HfMo<sub>6</sub>P<sub>4</sub> in P-6m2, hexagonal, at 3 GPa; DFT (PBEsol); volume: 14.3 Å^3/atom
GeSi<sub>3</sub>Sr<sub>2</sub>Zn<sub>4</sub> in P-4m2, tetragonal; PET-MAD-S 1.6 (machine-learned potential); VRH shear modulus G: 34.59 GPa; E<sub>VRH</sub>: 88.03 GPa; c<sub>11</sub>: 101.2 GPa; c<sub>12</sub>: 44.35 GPa; c<sub>13</sub>: 41.25 GPa; c<sub>33</sub>: 125.6 GPa
Ag<sub>2</sub>CuFr<sub>3</sub>Sb<sub>2</sub> in C2/m, monoclinic; hybrid DFT (HSE06); volume: 39.3 Å^3/atom
As<sub>2</sub>TeZn in R3m, rhombohedral; r²SCAN+D4; volume: 25.0 Å^3/atom
BiO<sub>4</sub>Sc in Cmmm, orthorhombic, at 2 GPa; DFT-LDA; theoretical energy band gap: 0.49 eV
N<sub>2</sub>Sc<sub>3</sub>Sn<sub>2</sub>Ti in P3m1, trigonal, under biaxial strain of -0.8% in the (0001) plane; DFT (r2SCAN); a-axis length: 3.220 angstrom; c: 14.28 angstrom; density: 5.803 g/cm³; average nearest-neighbor distance: 2.393 angstrom; shortest center-to-vertex distance in the N coordination polyhedron: 2.147 angstrom; longest N–neighbour distance in the first coordination sphere: 2.216 angstrom
C<sub>14</sub>H<sub>16</sub>Cl<sub>2</sub>N<sub>2</sub>O<sub>6</sub> in P-1, triclinic, at 1 GPa; r²SCAN+D3(BJ); a-axis length: 4.874 angstrom; lattice constant b: 6.895 angstrom; c: 11.55 angstrom; density: 1.786 g/cm³; average nearest-neighbor distance: 1.161 angstrom; shortest center-to-vertex distance in the H coordination polyhedron: 1.019 angstrom; vs observed: C14H16Cl2N2O6 (P-1): a = 4.966, b = 7.477, c = 11.845 Å (single crystal, 180 K, single-crystal X-ray diffraction, on the paper's own axes)
VFe2Al in Fm-3m; SCAN; volume: 11.2 Å^3/atom